{"compound": "Ca3CdS4", "space_group": "Pmmm", "method": "DFT (r2SCAN)", "remark": "doubtful", "hole mass (harmonic mean over directions) [m_e]": 0.786}
{"compound": "B₇NP₆", "space_group": "I4̄m2", "system": "biaxially strained by +1.5% in the (001) plane", "method": "DFT (r2SCAN)", "hole mass (harmonic mean over directions) [m_e]": 0.313, "energy relative to the unstrained cell [meV/atom]": 6.108, "mean in-plane stress, positive in tension [GPa]": 6.093}
{"compound": "Mg2CdZnTe4", "space_group": "C2", "method": "DFT (r2SCAN)", "hole mass (harmonic mean over directions) [m_e]": 0.342, "energy relative to the P-4m2 order [meV/atom]": -3.134}
{"compound": "ordered Cd₀.₇₅Mg₀.₂₅Se", "space_group": "R3m", "method": "DFT (PBEsol)", "hole mass (harmonic mean over directions) [m_e]": 0.221, "shear modulus (Hill average) [GPa]": 15.26, "Young's modulus (Hill average) [GPa]": 41.61, "elastic constant C11 [GPa]": 76.32, "elastic constant C12 [GPa]": 40.75}
{"compound": "Ta₄Ir₅Bi₅ intermetallic", "space_group": "I4̄", "method": "DFT (r2SCAN)", "hole mass (harmonic mean over directions) [m_e]": 0.640}
{"compound": "MgSn₂O₃ (magnesium tin oxide)", "space_group": "C2/m", "method": "r²SCAN+D3(BJ)", "hole mass (harmonic mean over directions) [m_e]": 1.106}
{"compound": "Ca₂TeF₂", "space_group": "P3̄m1", "system": "biaxially strained by -1% in the (112̄0) plane", "method": "hybrid DFT (HSE06)", "remark": "doubtful", "hole mass (harmonic mean over directions) [m_e]": 0.583}
{"compound": "Ag₂ZnSiO₄", "space_group": "C2/m", "method": "GAM", "hole mass (harmonic mean over directions) [m_e]": 1.379}
{"compound": "ordered Hg₀.₅Zn₀.₅S", "space_group": "R3m", "method": "DFT (PBEsol)", "hole mass (harmonic mean over directions) [m_e]": 0.146}
{"compound": "NiWO₄ (nickel tungsten oxide)", "space_group": "P2/c", "method": "DFT (PBEsol)", "hole mass (harmonic mean over directions) [m_e]": 1.593, "largest spin moment on one atom [μB]": 1.506, "measured": "ordered moment = 2.25 μB (single crystal, for Ni, single-crystal neutron diffraction)"}
{"compound": "In2Ga3As2P3", "space_group": "Imm2", "method": "DFT (PBEsol)", "hole mass (harmonic mean over directions) [m_e]": 0.111}
{"compound": "BiPSe₃", "space_group": "P2₁/m", "system": "cell parameters taken from BiAsSe₃", "method": "AM05", "hole mass (harmonic mean over directions) [m_e]": 0.683}